[PET-OMat-S (machine-learned potential)] rhombohedral ordered Sc0.6Ga0.2Al0.2N in #160 (remark: without LO-TO splitting): highest zone-center phonon frequency = 741 cm-1
[PBEsol] hexagonal TiAuAl in #187 (remark: without LO-TO splitting): highest zone-center phonon frequency = 344 cm-1
[r2SCAN] orthorhombic Ge2SiN4 in #74 (remark: without LO-TO splitting): highest zone-center phonon frequency = 902 cm-1
[rVV10] PtNiTe4 in P2/m (remark: without LO-TO splitting): highest zone-center phonon frequency = 194 cm-1
[PET-OMat-S (machine-learned potential)] orthorhombic B5PAs2Sb2 in #44 (remark: without LO-TO splitting): highest zone-center phonon frequency = 687 cm-1
[r2SCAN] tetragonal Pb2Fe2OS2F2 in #139, -3% biaxial strain in the (001) plane (remark: doubtful: the run may have ended in a false, metastable or unconverged electronic or spin state; without LO-TO splitting): highest zone-center phonon frequency = 632 cm-1
[GAM] Mg2Cd4SeTe5 in P3m1 (remark: without LO-TO splitting): highest zone-center phonon frequency = 264 cm-1
[r2SCAN] trigonal CsKZrF6 in #149, -4.5% biaxial strain in the (10-10) plane, other dimensions held (remark: without LO-TO splitting): highest zone-center phonon frequency = 580 cm-1
[SevenNet-l3i5 (machine-learned potential)] hexagonal CaNi3Al2 in #191 (remark: without LO-TO splitting): highest zone-center phonon frequency = 404 cm-1
[PET-OMat-S+D3(BJ) (machine-learned potential)] monoclinic ordered In0.5Ga0.5SeI in #8, +1.5% biaxial strain in the (010) plane (remark: without LO-TO splitting): highest zone-center phonon frequency = 252 cm-1
[PBEsol] cubic CrIr3 in #221, +3% uniaxial strain along [111], other dimensions held (remark: without LO-TO splitting): highest zone-center phonon frequency = 191 cm-1
[r2SCAN] monoclinic Zn6S5Te in #8, -1% uniaxial strain along [010] (remark: without LO-TO splitting): highest zone-center phonon frequency = 338 cm-1
[r2SCAN] Ni3S in Cmcm, +1.5% biaxial strain in the (001) plane (remark: without LO-TO splitting): highest zone-center phonon frequency = 423 cm-1
[r2SCAN] tetragonal ordered Hf0.5Ti0.5NbGe in #107 (remark: without LO-TO splitting): highest zone-center phonon frequency = 300 cm-1
[LDA] tetragonal ordered Sn0.5Ge0.5S2 in #82, +1.5% biaxial strain in the (100) plane (remark: without LO-TO splitting): highest zone-center phonon frequency = 384 cm-1
[PBEsol+D3(BJ)] cubic ordered Sr0.25Ca0.75O in #221, +1% biaxial strain in the (001) plane (remark: without LO-TO splitting): highest zone-center phonon frequency = 417 cm-1
[r2SCAN] hexagonal Mg3BAsO3 in #194 (remark: without LO-TO splitting): highest zone-center phonon frequency = 1385 cm-1
[PBEsol] tetragonal ordered SrS0.2Se0.8 in #139, at 4 GPa (remark: without LO-TO splitting): highest zone-center phonon frequency = 250 cm-1
[PET-OMAD-S (machine-learned potential)] Zn2Hg4STe5 in P3m1 (remark: without LO-TO splitting): highest zone-center phonon frequency = 294 cm-1
[HISS] Heusler Co2MnGa (remark: doubtful; without LO-TO splitting): highest zone-center phonon frequency = 252 cm-1; vs measured: Co2MnGa (Fm-3m): highest zone-centre phonon = 260 cm⁻¹ (film, room-temperature infrared reflectance and transmittance)
[PET-OMat-S (machine-learned potential)] tetragonal SrAg2S2 in #141 (remark: without LO-TO splitting): highest zone-center phonon frequency = 329 cm-1
[r2SCAN] rhombohedral K2InBiCl6 in #146, +3.38% shear strain between [11-20] and [0001] (remark: without LO-TO splitting): highest zone-center phonon frequency = 242 cm-1
[MACE-MPA-0 (machine-learned potential)] rhombohedral MgPb4S5 in #166 (remark: without LO-TO splitting): highest zone-center phonon frequency = 277 cm-1
[PBEsol] rhombohedral cadmium monosulfide in #160, +2.25% biaxial strain in the (0001) plane (remark: without LO-TO splitting): highest zone-center phonon frequency = 286 cm-1; vs measured: CdS (F-43m): highest zone-centre phonon = 246 cm⁻¹ (film, 4.1 nm, 100 K, in situ resonant Raman)